According to TASK, carbon bisulfide (CS$_{2}$) (space group #136) (pressurized to 2 GPa) has a calculated E$_{gap}$ of 3.32 eV.

According to PBEsol, Mn2Hg2S3Te (space group Pmmm) (remark: not the ground state) has an average DOS within approximately ±0.2 eV of the Fermi level of 0.276 states/eV per atom, a spin polarization P close to the Fermi level of 39.07 % and a maximum local spin moment of 4.369 μB.

According to LDA, NaLiBeGeSe4 (space group I-4) (+1% uniaxial strain along [001]) has a calculated min. direct gap of 2.254 eV.

At the MACE-MPA-0 (machine-learned potential) level, ordered Sn$_{0.5625}$Si$_{0.4375}$ (space group #156) shows a V/N of 28.4 Å³ per atom.

At the r2SCAN+D3(BJ) level, elemental nitrogen (N) (space group #63) (pressurized to 3 GPa) shows a V/N of 14.8 Å³ per atom.

According to GFN1-xTB (tight binding), hexagonal diamond elemental silicon (space group #194) (strained +2.25% in shear between [11-20] and [0001]) (remark: doubtful) has an average electron effective mass of 0.34 m_0. In the lab, unstrained Si (phase not stated) shows an electron mass of 0.19 m_e (light electrons (smaller of two masses)).

According to PBEsol, ZrCd$_{2}$ (space group #141) ((001) plane strained biaxially by -1.5%) has an average DOS within approximately ±0.4 eV of the Fermi level of 0.862 states/eV per atom, a strain energy per atom of 3.421 meV/atom and a half-trace of the in-plane stress tensor (compression negative) of -1.732 GPa.

At the revTPSS level, RuZrWN$_{2}$ (space group #160) shows an average DOS within approximately ±0.2 eV of the Fermi level of 0.441 states/eV per atom.

According to HSE06, Ca2SnO4 (space group Pbam) (-1.5% biaxial strain in the (001) plane) has a calculated E$_{gap}$ of 4.54 eV. In the lab, unstrained Ca2SnO4 (Pbam) shows a band gap of 5.05 eV.

According to PBEsol, barium ruthenium trioxide (BaRuO$_{3}$) (space group #186) ((10-10) plane strained biaxially by +3%) has an average DOS within approximately ±0.2 eV of the Fermi level of 0.636 states/eV per atom, a strain energy per atom of 13.60 meV/atom and a half-trace of the in-plane stress tensor (compression negative) of 5.200 GPa.

At the mBEEF level, Co5Pb (space group Cmmm) (spins ferromagnetic) shows a total magnetic moment per atom of 1.36 μ_B/atom.

According to PBEsol+DMFT, La$_{3}$Ru$_{2}$Si$_{3}$ (space group #12) has a largest lasting magnetic moment of any d shell in the paramagnetic regime of 0.058 μB, a largest unscreened (instantaneous) d-shell local moment of 1.447 μB and a mass enhancement factor of 1.044.

According to SCAN, Al$_{2}$TaC$_{2}$ (space group #12) (C2/m-type ordering) has an average DOS within approximately ±0.4 eV of the Fermi level of 0.287 states/eV per atom.

According to r2SCAN, Ni$_{3}$Sn$_{2}$Bi (space group #63) has a V/N of 17.7 Å³ per atom.

At the r2SCAN level, TiAu$_{2}$In (space group #123) shows a lowest q = 0 optical phonon frequency ν$_{opt}$ (minus sign if imaginary) of 59.02 1/cm.

At the HISS level, Al$_{5}$WCo$_{4}$ (space group #123) shows an average DOS within approximately ±0.2 eV of the Fermi level of 0.261 states/eV per atom.

According to vdW-DF-C09, VRh$_{3}$ (space group #221) ((001) plane strained biaxially by -1.6%) has a V/N of 13.1 Å³ per atom. Experimentally, unstrained VRh3 (Pm-3m) has a volume of 13.55 Å³/atom (diffraction).

At the r2SCAN level, B4BiAsSb2 (space group Amm2) (-0.8% biaxial strain in the (001) plane) shows a lowest photon energy hν with α ≥ 10 μm⁻¹ of 2.702 eV, a reflectance R at λ = 589 nm of 34.23 %, a refractive index n (λ = 589 nm) of 3.819, a k at 589 nm of 0.078, a refractive index n (λ = 193 nm) of 1.869 and a k at 193 nm of 3.243.

According to optB88-vdW, Au$_{2}$Ag$_{2}$Ga (space group #127) has an average DOS within approximately ±0.2 eV of the Fermi level of 0.303 states/eV per atom.

According to r2SCAN, CaIrAl$_{4}$Si$_{2}$ (space group #123) has an average DOS within approximately ±0.2 eV of the Fermi level of 0.184 states/eV per atom.

According to r2SCAN, BaNiCl$_{6}$ (space group #166) (pressurized to 2 GPa) (remark: doubtful: the gap is so narrow that the bands may be crossed or inverted) has a calculated E$_{gap}$ of 0.09 eV.

At the PBEsol level, SnSi$_{7}$C$_{2}$Ge$_{6}$ (space group #160) ((0001) plane strained biaxially by -1.6%) shows a V/N of 18.6 Å³ per atom.

According to TM, ordered Mo$_{0.5}$W$_{0.5}$Si$_{2}$ (space group #129) ((001) plane strained biaxially by +2%) has an average DOS within approximately ±0.4 eV of the Fermi level of 0.110 states/eV per atom, a strain energy per atom of 16.86 meV/atom and a half-trace of the in-plane stress tensor (compression negative) of 9.942 GPa.

At the r2SCAN level, K$_{3}$Ba$_{6}$SbP$_{2}$O$_{3}$ (space group #12) shows a V/N of 29.0 Å³ per atom.

According to r2SCAN+D3(BJ), ZrTiS$_{3}$Se (space group #8) has a D$_{calc}$ of 4.015 g/cm^3, a mean NN distance of 2.478 angstrom, a lattice constant a of 24.26 angstrom, a b-axis length of 3.575 angstrom, a lattice parameter c of 6.190 angstrom and a ∠(a, c) of the conventional cell of 104.5 degrees.

At the WC level, diindium selenide (In$_{2}$Se) (space group #12) ((100) plane strained biaxially by -1.2%) shows an average DOS within approximately ±0.2 eV of the Fermi level of 0.200 states/eV per atom.

According to HSE06, MgCu$_{2}$SiSSe$_{3}$ (space group #8) ((001) plane strained biaxially by -1.6%) has a calculated E$_{gap}$ of 2.27 eV.

At the PBEsol level, Ga$_{5}$Al$_{2}$N$_{7}$ (space group #44) (ordered, space group Imm2, 43% unlike pairs) shows a V/N of 11.1 Å³ per atom.

According to r2SCAN, stannite-type Cu$_{2}$ZnGeTe$_{4}$ (strained +1.12% in shear between [001] and [100]) has a strain energy per atom of 0.383 meV/atom and a shear stress σ$_{s}$ of 0.396 GPa.

At the HSE06 level, Pb$_{3}$P$_{2}$Se$_{6}$ (space group #147) shows a V/N of 28.9 Å³ per atom.

According to PBEsol, boron nitride (BN) (space group #216) ((111) plane strained biaxially by +2%) has a strain energy per atom of 14.63 meV/atom and a half-trace of the in-plane stress tensor (compression negative) of 19.48 GPa.

At the BEEF-vdW level, Cu$_{2}$VGaO$_{4}$ (space group #187) (cell parameters taken from Cu$_{2}$AlGaO$_{4}$) shows a total magnetic moment per atom of 0.25 μ_B/atom.